Zn3S2Se (R3, rhombohedral) was studied in PET-MAD-S 1.6+D3(BJ) (machine-learned potential), where its V/N equals 20.3 Å³ per atom.
Within r2SCAN, Cr4Bi2O9F2 (C2/m, monoclinic) is found to have a total magnetic moment per atom of 0.59 μB/atom.
zinc-blende MnN (F-43m, cubic) ((110)-plane biaxial strain: -1%) was studied in r2SCAN, where its lowest zone-centre optic mode frequency (negative when imaginary) equals 524.5 cm⁻¹.
CsTlAs2F12 (P-1, triclinic) ((001)-plane biaxial strain: -2.4%) was studied in PBEsol, where its electron band mass equals 1.11 m_e.
TiCoAl2 intermetallic (I4/mmm, tetragonal) was studied in SevenNet-0 (machine-learned potential), where its formation enthalpy equals -0.37 eV/atom.
Within r²SCAN+D3(BJ)-ATM, HfTiO4 (Cmmm) is found to have an E − E(P4/mmm) of -149.9 meV/atom.
ordered Hf0.5Zr0.5S2 (P2/m, monoclinic) ((100)-plane biaxial strain: -1%) was studied in PBE+D3(BJ), where its lowest zone-centre optic mode frequency (negative when imaginary) equals 65.49 cm⁻¹.
SnMgO2 (P21/m) (-1.5% biaxial strain in the (001) plane) was studied in PBE+D3(BJ), where its V/N equals 15.8 Å³ per atom.
Within PBEsol, IrCo5 (Cmmm) (-3% uniaxial strain along [100], other dimensions held) is found to have a total magnetic moment per atom of 1.23 μB/atom.
PdNiGeSi (Pmn2_1, orthorhombic) (+1% (100) biaxial strain, out-of-plane dimension fixed) was studied in r2SCAN, where its D(E) averaged from about 0.2 eV below to about 0.2 eV above E_F equals 0.309 states/eV per atom, its E(ε) − E(0) equals 2.803 meV/atom and its avg. in-plane stress (+ = tension) equals 3.171 GPa.
BiSb3Se3Te3 (R3m, rhombohedral) was studied in PBE+D3(BJ), where its unit-cell edge length a equals 4.177 Å, its lattice parameter c equals 57.92 Å, its crystal density equals 6.796 g/cc and its average nearest-neighbor distance equals 2.945 Å.
Ti3Nb3Al2C4 (P-3m1) (+3% biaxial strain in the (0001) plane, other dimensions held) was studied in PBEsol, where its D(E) averaged from about 0.4 eV below to about 0.4 eV above E_F equals 0.336 states/eV per atom, its E(ε) − E(0) equals 29.45 meV/atom and its avg. in-plane stress (+ = tension) equals 11.54 GPa.
the magnesium sulfide MgS (P6_3mc, hexagonal) was studied in SevenNet-l3i5+D3(BJ) (machine-learned potential) (remark: without LO-TO splitting), where its top zone-centre optical mode equals 417 cm⁻¹. As measured, MgS (Fm-3m) has a highest zone-centre phonon of 240 cm⁻¹ (infrared spectroscopy).
Mn2FeNi3 intermetallic (Pmmm, orthorhombic) (-3% uniaxial deformation along [100], cell otherwise fixed) was studied in PBE, where its D(E) averaged from about 0.2 eV below to about 0.2 eV above E_F equals 1.182 states/eV per atom, its spin polarization near the Fermi level equals 29.39 % and its largest atomic spin magnetic moment equals 2.276 μB.
Within PBEsol, wurtzite GaP (P6_3mc, hexagonal) ([0001]–[11-20] shear strain: +3.6%) is found to have an E(ε) − E(0) of 3.457 meV/atom and a shear stress of 1.531 GPa.
Within r2SCAN, Mg2TiSiO6 (R3) (+1.6% biaxial strain in the (10-10) plane, other dimensions held) is found to have a calculated VBM–CBM gap of 3.81 eV.